Simulation summary

Within EAM (force field), cubic Ni$_4$PdW in F-43m is found to have a volume of 12.5 Å³/atom.

Within optB86b-vdW, tetragonal Ni$_2$ZrSi$_2$ in I4/mmm (-1.5% biaxial strain in the (110) plane) is found to have a volume of 13.4 Å³/atom. Experiment gives unstrained Ni2ZrSi2 (I4/mmm) a volume of 13.61 Å³/atom (diffraction).

Within HISS, trigonal WV$_2$ in P-3m1 is found to have a volume of 13.9 Å³/atom.

rhombohedral TiAl$_2$MgO$_6$ in R3 (-3.6% uniaxial strain along [0001]) was studied in HSE06, where its volume equals 9.0 Å³/atom.

Within PET-OMAD-S (machine-learned potential), SrIn4Bi2 in C2/m is found to have a volume of 28.5 Å³/atom.

tetragonal Cs$_2$PoI$_6$ in I4/m (+4.5% biaxial strain in the (001) plane) was studied in BLYP+D3, where its volume equals 52.1 Å³/atom. Measurements on unstrained Cs2PoI6 (Fm-3m) find a volume of 45.52 Å³/atom (diffraction).

Within rev-vdW-DF2, tetragonal Si$_4$CGe$_3$ in P-4m2 is found to have a volume of 18.6 Å³/atom.

Within HSE06, cubic CuBC$_4$N$_4$ in P-43m (-3% uniaxial strain along [001]) is found to have a volume of 16.0 Å³/atom.

Within r2SCAN+SOC, Ir2Rh2Cu in Cm (at 5 GPa) is found to have a volume of 13.3 Å³/atom.

Within PET-OMat-S (machine-learned potential), Au3Ni2In in P-6m2 is found to have a volume of 16.3 Å³/atom.

zircon-type HfSiO$_4$ (+1% biaxial strain in the (110) plane) was studied in r²SCAN, where its volume equals 10.9 Å³/atom. Experimentally, unstrained HfSiO4 (I41/amd) has a volume of 10.73 Å³/atom (diffraction).

trigonal Bi$_2$TaHf$_3$P$_2$ in P3m1 was studied in PET-OMAD-S (machine-learned potential), where its volume equals 20.3 Å³/atom.

Within r²SCAN, orthorhombic InSi in Cmcm is found to have a volume of 22.2 Å³/atom.

hexagonal YHCl$_2$ in P6$_3$/mmc was studied in rVV10, where its volume equals 19.7 Å³/atom.

Within r²SCAN, orthorhombic Ir$_5$Ta in Cmmm is found to have a volume of 14.7 Å³/atom.

Within AM05, hexagonal IrLu in P6$_3$/mmc (+1.2% uniaxial strain along [0001]) is found to have a volume of 21.2 Å³/atom. Measurements on unstrained IrLu (Pm-3m) find a volume of 18.46 Å³/atom (diffraction).

tetragonal NbGeAs in P4/nmm was studied in rSCAN, where its volume equals 17.0 Å³/atom.

Within optB86b-vdW, tetragonal Ir$_2$BaBAs in I4mm is found to have a volume of 19.2 Å³/atom.

Sr4SbPBr2 in I-4m2, tetragonal (external pressure of 1 GPa) was studied in r²SCAN, where its volume equals 33.1 Å³/atom.

cubic MnCr$_2$Ta in F-43m (+1.2% biaxial strain in the (111) plane) was studied in HSE06, where its volume equals 12.8 Å³/atom.

tetragonal Fe$_2$YGeSi in I4mm (-0.75% biaxial strain in the (001) plane) was studied in HSE06 (remark: doubtful: the run may have ended in a false, metastable or unconverged electronic or spin state), where its volume equals 15.5 Å³/atom.

orthorhombic Al$_3$PtNi$_2$ in Cmmm was studied in MACE-MPA-0 (machine-learned potential), where its volume equals 13.0 Å³/atom.

tetragonal GaMnSi in P4/nmm was studied in PBEsol, where its volume equals 12.0 Å³/atom.

In2Al4AsPSb4 in Cm was studied in HISS+SOC, where its volume equals 28.0 Å³/atom.